Simulation summary

NiAs-type IrSb, Cu dopant on an Ir site (Cu<sub>Ir</sub>), 1-in-24 replacement
functional: DFT (PBEsol)
electronic DOS in a window of about ±0.4 eV centered on the Fermi energy: 0.477 states/eV per atom

rhombohedral CoNi<sub>2</sub>Zn [R-3m, rhombohedral], (11-20) slab, 3.8-Å-thick slab
functional: MACE-MPA-0 (machine-learned potential)
surface energy per unit area: 1.96 J m-2

orthorhombic Mo<sub>3</sub>Nb<sub>12</sub>Ta [Amm2, orthorhombic]
functional: DFT (PBEsol)
electronic DOS in a window of about ±0.4 eV centered on the Fermi energy: 1.138 states/eV per atom
ΔE<sub>mix</sub> vs. I4/mmm Nb<sub>3</sub>Mo and I4/mmm Nb<sub>3</sub>Ta: -0.749 meV atom⁻¹

Ni3Sn-type InTi<sub>3</sub>, Y dopant on an In site (Y<sub>In</sub>), 1-in-6 replacement
functional: vdW-DF2
electronic DOS in a window of about ±0.4 eV centered on the Fermi energy: 1.327 states/eV per atom

tetragonal IrPtSi<sub>2</sub>Y [P4/nmm, tetragonal], (100) slab, 6.1-Å-thick slab
functional: optB88-vdW
E<sub>vac</sub> − E<sub>F</sub>: 4.55 eV

orthorhombic Cu2GeSe3 [Imm2], (010) surface, 11.7 Å film
functional: DFT (PBEsol)
E<sub>vac</sub> − E<sub>F</sub>: 4.77 eV

Ni3Sn4 [R-3m]
functional: SevenNet-0 (machine-learned potential)
average volume per atom: 18.8 Å^3/atom
experiment: Ni3Sn4 (C2/m): volume 17.86 Å³/atom (diffraction)

hexagonal MoP<sub>4</sub>Ta<sub>2</sub>W [P-6m2, hexagonal], (11-20) slab, 8.1-Å-thick slab
functional: DFT (LDA)
remark: doubtful: it includes the strain energy of another functional's geometry
surface energy per unit area: 2.82 J m-2

orthorhombic SiSn [Fmmm, orthorhombic], neutral Sn-on-Si antisite defect (Sn<sub>Si</sub>), Si-rich limit, 48-atom supercell
functional: PET-OMat-S (machine-learned potential)
formation energy: -0.61 eV

LaAg4Zn [F-43m], Li substituting for Ag, 1 in 16
functional: DFT (PBEsol)
ΔE<sub>sub</sub>: -0.33 eV

tetragonal CsF<sub>4</sub>Fe [P4/nmm, tetragonal], neutral Cs-site vacancy (V<sub>Cs</sub>) (site 1 of 2), supercell size: 24 atoms
functional: BLYP
remark: not the ground state
total spin moment per cell: 19 Bohr magnetons
largest local spin magnetic moment μ<sub>spin</sub>: 3.956 Bohr magnetons

trigonal AtO<sub>6</sub>RhSr [P312, trigonal]
functional: DFT (PBEsol)
C<sub>33</sub>: 95.86 GPa
C<sub>44</sub>: 41.22 GPa
Poisson's ratio (Hill): 0.301
speed of sound (longitudinal, polycrystalline): 4.927 km/s
S-wave velocity of the polycrystalline material: 2.629 km/s
elastic Debye temperature θ<sub>D</sub>: 356.8 K

tetragonal CrHf<sub>2</sub>Rh [P4/mmm, tetragonal]
functional: DFT (r2SCAN)
electronic DOS in a window of about ±0.4 eV centered on the Fermi energy: 0.590 states/eV per atom
spin polarization around the Fermi energy: -51.64 %
largest local spin magnetic moment μ<sub>spin</sub>: 1.731 Bohr magnetons

monoclinic Ag<sub>4</sub>Au<sub>3</sub>Mg<sub>2</sub> [C2/m, monoclinic]
functional: EAM (force field)
softest optical mode frequency at q = 0 (negative if unstable): 47.45 cm-1

Nb4CoAs [P4/mcc], neutral As-on-Nb antisite, 24-atom cell, from the pure elements
functional: PET-OMat-S (machine-learned potential)
formation energy: 0.13 eV

Ca2HgBr6 [C2/m], sheet, 2 layers
functional: HSE12s+SOC
computed minimum direct band gap: 3.323 eV
reciprocal of the direction-averaged inverse hole effective mass: 1.130 mₑ

trigonal GePt<sub>2</sub> [P31m, trigonal], Sb dopant on a Pt site (Sb<sub>Pt</sub>) (10-fold site), 1-in-18 replacement
functional: r2SCAN+SOC
electronic DOS in a window of about ±0.4 eV centered on the Fermi energy: 0.323 states/eV per atom

Nb2W2S5Se3 [Pm], As substituting for S (site 2 of 5), 1 in 10
functional: r2SCAN+D3(BJ)
cell parameter a: 5.727 Å
b: 3.307 Å
lattice constant c: 12.54 Å
mean distance between the dopant and its 3 nearest neighbours: 2.550 Å
lattice volume change on a per-atom basis: 0.623 %

Zr2TiSi2 [P4/mbm], (100) surface, 13.6 Å film
functional: PET-OMAD-S (machine-learned potential)
surface energy per unit area: 2.35 J m-2

cubic Pb<sub>3</sub>Y [Pm-3m, cubic]
functional: DFT (LDA)
average volume per atom: 26.7 Å^3/atom
experiment: volume 28.05 Å³/atom (diffraction)

La2CoPdC [P4/mmm], Zn substituting for Pd, 1 in 6
functional: DFT (r2SCAN)
cell parameter a: 5.325 Å
lattice constant c: 3.603 Å
mean distance between the dopant and its 22 nearest neighbours: 3.706 Å
lattice volume change on a per-atom basis: 0.439 %

PdNiSn2 [P-3m1], (10-10) surface, 3.5 Å film
functional: hybrid DFT (HSE06)
remark: doubtful: it includes the strain energy of another functional's geometry
surface energy per unit area: 1.07 J m-2

orthorhombic CoMoRh<sub>2</sub> [Pmm2, orthorhombic]
functional: DFT (r2SCAN)
magnetic moment per atom: 0.26 μB/atom

orthorhombic Rh<sub>6</sub>ScZr<sub>5</sub> [Cmmm, orthorhombic], (010) slab, 20.7-Å-thick slab
functional: DFT (PBEsol)
surface energy per unit area: 1.64 J m-2

orthorhombic B<sub>4</sub>Nb<sub>2</sub>Sc [Immm, orthorhombic], (100) slab, 7.8-Å-thick slab
functional: DFT (PBEsol)
E<sub>vac</sub> − E<sub>F</sub>: 3.89 eV

K4CdBi2 [R-3m], neutral Cd vacancy, 28-atom cell
functional: hybrid DFT (HSE06)
remark: doubtful
computed largest E<sub>g</sub> near the Fermi energy: 0.455 eV

hexagonal Fe<sub>3</sub>Sn [P6<sub>3</sub>/mmc, hexagonal]
functional: MS-PBEl
electronic DOS in a window of about ±0.4 eV centered on the Fermi energy: 0.584 states/eV per atom
spin polarization around the Fermi energy: -8.72 %
largest local spin magnetic moment μ<sub>spin</sub>: 2.397 Bohr magnetons
experiment: ordered moment 2.27 μB (D0_19, for Fe, 77 K)

cubic AlIrMgRh [F-43m, cubic], neutral Al-site vacancy (V<sub>Al</sub>), supercell size: 32 atoms
functional: DFT (LDA)
electronic DOS in a window of about ±0.4 eV centered on the Fermi energy: 0.509 states/eV per atom

rhombohedral Cd<sub>2</sub>Mg<sub>2</sub>S<sub>3</sub>Te [R3m, rhombohedral]
functional: MACE-MPA-0 (machine-learned potential)
average volume per atom: 27.5 Å^3/atom

Rb2PdPtO4 [Amm2], (010) surface, 9.7 Å film
functional: DFT (r2SCAN)
surface energy per unit area: 0.20 J m-2

monoclinic F<sub>8</sub>NiPd<sub>2</sub> [C2/m, monoclinic]
functional: DFT (PBEsol)
remark: not the ground state
softest optical mode frequency at q = 0 (negative if unstable): 79.42 cm-1

MnSe [P4/nmm], Sb substituting for Mn, 1 in 16
functional: rVV10
cell parameter a: 4.049 Å
lattice constant c: 5.565 Å
mean distance between the dopant and its 4 nearest neighbours: 2.838 Å
lattice volume change on a per-atom basis: 1.747 %